First-principles data

4H-CdI2, S atom occupying an I lattice site (site 1 of 2), 1 in 16 by PBE+D3 -> calculated largest spacing between adjacent energy levels near the Fermi level 2.024 eV, calculated occupied-unoccupied gap 0.000 eV [experiment: undoped CdI2 (P63mc): band gap 3.47 eV (an indirect gap, at an unstated temperature, from the absorption edge)]
MgO, F atom occupying an O lattice site, 12.5% F by AM05 -> calculated largest spacing between adjacent energy levels near the Fermi level 3.760 eV, calculated occupied-unoccupied gap 0.000 eV [experiment: undoped MgO (rock-salt, Fm-3m): band gap 7.8 eV (approximate)]
cubic In2O3, Sn atom occupying an In lattice site (site 2 of 2), 1 in 16 by PBEsol+D3(BJ) -> calculated largest spacing between adjacent energy levels near the Fermi level 0.922 eV, calculated occupied-unoccupied gap 0.000 eV [experiment: undoped In2O3 (Ia-3): band gap 2.7 eV (300 K, indirect)]
4H-SiC, N atom occupying a C lattice site (site 2 of 2), 6.25% N by DFT (r2SCAN) -> calculated largest spacing between adjacent energy levels near the Fermi level 1.776 eV, calculated occupied-unoccupied gap 0.000 eV [experiment: undoped SiC (4H, P63mc): band gap 3.27 eV (indirect, exciton gap)]